compound; symmetry; system; method; remark; result; observed
Al2Au2BaMg; #164; -; PBEsol; -; K0 65 GPa; -
Br2Cl3Cs2Hg2I; #6; -; PBEsol+D3; -; effective mass of electrons 0.46 m_e; -
AsPSe8Y2; #5; -; rVV10; -; computed band-gap energy 0.65 eV; -
CdP2Sr2; #36; -; PET-MAD-S 1.6 (machine-learned potential); without LO-TO splitting; highest Γ-point phonon frequency 263 cm^-1; -
Al2GaN3; #156; at 1.5 GPa; r2SCAN; -; "a-axis lattice constant 3.113 Å; unit-cell parameter c 7.628 Å; theoretical density 4.297 g/cm^3; average distance from each atom to its closest neighbor 1.892 Å; min. Ga–1NN distance 1.926 Å; maximum distance from Ga to its first-shell neighbors 1.956 Å"; -
rhombohedral AlLaO3; #167; -; r2SCAN; -; computed minimum direct energy gap 4.441 eV; band gap 5.6 eV (perovskite)
ZnTe; R-3m; -; TASK; -; computed band-gap energy 1.85 eV; ZnTe (F-43m): band gap 2.26 eV (298 K)
Cd2GeP4Sn; #82; +3.6% biaxial strain in the (100) plane; PBEsol; -; atomic volume 24.3 Å3/atom; -
Br3KRb2; #164; -; WC; -; formation energy from the elements -1.85 eV/atom; -
AlSiTa; #153; -; rSCAN; -; computed band-gap energy 0.00 eV; -
SiP; R3m; at 1 GPa; PBEsol+D3; -; computed band-gap energy 0.00 eV; SiP (Cmc21) at ambient pressure: band gap 1.71 eV
AlGa2P3; #119; at 6 GPa; PBEsol+D3; -; computed band-gap energy 1.35 eV; -
Cl4Cs3Fr; #65; -; HSEsol; without LO-TO splitting; highest Γ-point phonon frequency 138 cm^-1; -
YLuPSbO8; I-4m2; -; PBEsol; -; K0 141 GPa; -
Al3CuSn2Y3; #189; -; HSE12s; -; average DOS within approximately ±0.2 eV of the Fermi level 0.375 states/eV per atom; -
corundum-type In2O3; -; +1.5% biaxial strain in the (11-20) plane; PBEsol; -; "E_strain 4.066 meV per atom; average of the two in-plane principal stresses (tension taken as positive) 3.342 GPa"; -
BiMgO3; #148; -; r2SCAN; -; atomic volume 13.5 Å3/atom; -
HfO6Pb2Ti; #44; at 12 GPa; HSE06; -; atomic volume 13.0 Å3/atom; -
CHf3N3Nb; #156; on the lattice of Hf3ZrCN3; HSE06; -; average DOS within approximately ±0.2 eV of the Fermi level 0.191 states/eV per atom; -
ordered TiSi0.5Ge1.5; #156; -; PET-MAD-S 1.6 (machine-learned potential); "doubtful: it relaxed to a cell whose proportions differ from the given one's by over 8%; without LO-TO splitting"; highest Γ-point phonon frequency 354 cm^-1; -
Ba4C2CuNaO10; #121; -; PBEsol; -; atomic volume 14.2 Å3/atom; -
Ga3RhSi2Y3; #189; -; r2SCAN+SOC; -; average DOS within approximately ±0.2 eV of the Fermi level 0.241 states/eV per atom; -
O6Sn2Zr; #162; -; rigid-ion Morse (force field); -; lowest optical phonon frequency at Γ (imaginary shown as negative) 125.2 cm^-1; -
MoO6TaV2; #146; at 5 GPa; r2SCAN; doubtful; atomic volume 10.7 Å3/atom; -